DFT results

At the HSE06+D3 level, C2H5O3Re (space group P21/c) (at p = 3 GPa) shows a volume per atom of 9.5 Å³/atom. When C2H5O3Re (P21/c) at ambient pressure is measured, the volume is 11.16 Å³/atom (150 K, diffraction). At the DFT (LDA) level, ZrNi2Hg3 intermetallic (space group P6/mmm) shows a volume per atom of 17.0 Å³/atom. At the DFT (LDA) level, Ni3CuAl2 intermetallic (space group P3m1) shows a volume per atom of 11.4 Å³/atom. At the PET-OMat-S (machine-learned potential) level, NbAu5 intermetallic (space group Cmmm) (-1% (001) biaxial strain) shows a volume per atom of 18.0 Å³/atom.